{"compound": "hexavanadium tridecaoxide", "space_group": "C2/m, monoclinic", "method": "r2SCAN", "remark": "the magnetic order is undecided", "maximum on-site magnetic moment [μ_B]": 1.00, "μ_0M_s [T]": 0.19, "absolute spin polarisation at the Fermi level [%]": 100, "energy change from FM to the most stable non-FM ordering [meV per magnetic atom]": 0.0}
{"compound": "K4MnSCl4", "space_group": "P3m1", "method": "r²SCAN+rVV10", "maximum on-site magnetic moment [μ_B]": 4.22, "μ_0M_s [T]": 0.00, "energy change from FM to the most stable non-FM ordering [meV per magnetic atom]": -95}
{"compound": "Co₅Na₂O₁₀", "space_group": "P1, triclinic", "method": "r²SCAN+U", "maximum on-site magnetic moment [μ_B]": 1.05, "μ_0M_s [T]": 0.06}
{"compound": "Al₃CoLa", "space_group": "I4mm, tetragonal", "method": "r2SCAN", "maximum on-site magnetic moment [μ_B]": 1.23, "μ_0M_s [T]": 0.00, "absolute spin polarisation at the Fermi level [%]": 0.0, "energy change from FM to the most stable non-FM ordering [meV per magnetic atom]": -12}
{"compound": "MnCdSe₂", "space_group": "Pna2₁, orthorhombic", "method": "r²SCAN+rVV10", "maximum on-site magnetic moment [μ_B]": 4.24, "μ_0M_s [T]": 0.00, "energy change from FM to the most stable non-FM ordering [meV per magnetic atom]": -78}
{"compound": "NiSr", "space_group": "P6₃/mmc, hexagonal", "method": "r2SCAN", "maximum on-site magnetic moment [μ_B]": 0.69, "μ_0M_s [T]": 0.09, "absolute spin polarisation at the Fermi level [%]": 8, "energy change from FM to the most stable non-FM ordering [meV per magnetic atom]": 10}
{"compound": "PbVZr₆", "space_group": "Pm-3, cubic", "method": "PBE", "maximum on-site magnetic moment [μ_B]": 1.53, "μ_0M_s [T]": 0.00, "absolute spin polarisation at the Fermi level [%]": 0.0, "energy change from FM to the most stable non-FM ordering [meV per magnetic atom]": -31}
{"compound": "VLiO₂", "space_group": "I4₁/amd, tetragonal", "method": "r²SCAN+U", "maximum on-site magnetic moment [μ_B]": 1.47, "μ_0M_s [T]": 0.00, "energy change from FM to the most stable non-FM ordering [meV per magnetic atom]": -42}
{"compound": "dibarium ferrite", "space_group": "Pbam, orthorhombic", "expt.": "BaFeO2.5 (monoclinic vacancy-ordered perovskite, P21/c): ordered moment 3.8 μB (for Fe, 300 K, neutron powder diffraction)", "method": "r2SCAN", "maximum on-site magnetic moment [μ_B]": 3.56, "μ_0M_s [T]": 0.00, "energy change from FM to the most stable non-FM ordering [meV per magnetic atom]": -351}
{"compound": "Mn₂NiYO₆", "space_group": "Immm, orthorhombic", "method": "r²SCAN+U", "maximum on-site magnetic moment [μ_B]": 3.06, "μ_0M_s [T]": 0.68, "absolute spin polarisation at the Fermi level [%]": 100, "energy change from FM to the most stable non-FM ordering [meV per magnetic atom]": -10}
{"compound": "cesium manganese iodide", "space_group": "Pm-3m, cubic", "expt.": "CsMnI3 (P63/mmc): ordered moment 3.7 μB (powder, for Mn, neutron diffraction)", "method": "r²SCAN+rVV10", "maximum on-site magnetic moment [μ_B]": 4.48, "μ_0M_s [T]": 0.00, "energy change from FM to the most stable non-FM ordering [meV per magnetic atom]": -55}
{"compound": "OsBiBa₂O₆", "space_group": "R-3, rhombohedral", "method": "r2SCAN", "maximum on-site magnetic moment [μ_B]": 1.38, "μ_0M_s [T]": 0.00, "energy change from FM to the most stable non-FM ordering [meV per magnetic atom]": -27}